First-principles data

Within DFT-PBEsol, wurtzite CdS (#186) (-2% biaxial strain in the (10-10) plane) is found to have a lowest optical phonon at the zone centre (negative if imaginary) of 38.13 cm⁻¹.

Cu2HgSnS2Se2 (C2) was studied in PET-OMAD-S (machine-learned potential), where its lowest optical phonon at the zone centre (negative if imaginary) equals 37.31 cm⁻¹.

Within DFT-r2SCAN, orthorhombic FePtO₄ (#44) is found to have a lowest optical phonon at the zone centre (negative if imaginary) of 21.00 cm⁻¹.

Within PET-OMat-S (machine-learned potential), tetragonal Ca₂CuGa₃Al₄ (#115) is found to have a lowest optical phonon at the zone centre (negative if imaginary) of 41.71 cm⁻¹.

Within SevenNet-l3i5 (machine-learned potential), hexagonal LaIrAl (#189) is found to have a lowest optical phonon at the zone centre (negative if imaginary) of 60.12 cm⁻¹.

Within GFN1-xTB (tight binding), orthorhombic BAl₃P₂As₂ (#35) is found to have a lowest optical phonon at the zone centre (negative if imaginary) of 77.64 cm⁻¹.

Sc6GeC (P2/m) was studied in MACE-MPA-0 (machine-learned potential), where its lowest optical phonon at the zone centre (negative if imaginary) equals 40.15 cm⁻¹.

Within DFT (LDA), wurtzite AlP (P63mc) (-2.25% biaxial strain in the (0001) plane, other dimensions held) is found to have a lowest optical phonon at the zone centre (negative if imaginary) of 91.69 cm⁻¹, a mean electronic relative permittivity of 8.423, a long-wavelength refractive index (mean over directions) of 2.902 and a birefringence (extraordinary less ordinary index) of 0.081. Experiment gives unstrained AlP (F-43m) an electronic permittivity of 7.54. Experiment gives unstrained AlP (zincblende, F-43m) a refractive index of 2.85 (approximate, visible range).

orthorhombic Na₂SnTe₃ (#36) was studied in PET-MAD-S 1.6 (machine-learned potential), where its lowest optical phonon at the zone centre (negative if imaginary) equals 33.18 cm⁻¹.

As4S2TeSeCl4 (Cm) was studied in PET-OMat-S+D3(BJ) (machine-learned potential) (remark: doubtful: it relaxed to a cell whose proportions differ from the given one's by over 8%), where its lowest optical phonon at the zone centre (negative if imaginary) equals 23.57 cm⁻¹.

Within PET-OMAD-S (machine-learned potential), Ca2Ir4ZnGa3 (P-4m2) is found to have a lowest optical phonon at the zone centre (negative if imaginary) of 50.11 cm⁻¹.

CO2-III (Cmce) (at 6 GPa) was studied in rev-vdW-DF2, where its lowest optical phonon at the zone centre (negative if imaginary) equals 105.8 cm⁻¹.

orthorhombic MgSbF₅ (#71) was studied in DFT-PBEsol, where its lowest optical phonon at the zone centre (negative if imaginary) equals -181.0 cm⁻¹, its mean electronic relative permittivity equals 2.676 and its long-wavelength refractive index (mean over directions) equals 1.636.

Within HSE06+D3(BJ), monoclinic C₃₂H₁₆O₆ (#14) (at 1 GPa) is found to have a lowest optical phonon at the zone centre (negative if imaginary) of 16.60 cm⁻¹.

orthorhombic YSc₂Si₄ (#71) was studied in DFT-HSE06, where its lowest optical phonon at the zone centre (negative if imaginary) equals 119.0 cm⁻¹.

Within PET-OMat-S (machine-learned potential), cubic FeNbF₆ (#225) is found to have a lowest optical phonon at the zone centre (negative if imaginary) of 29.08 cm⁻¹.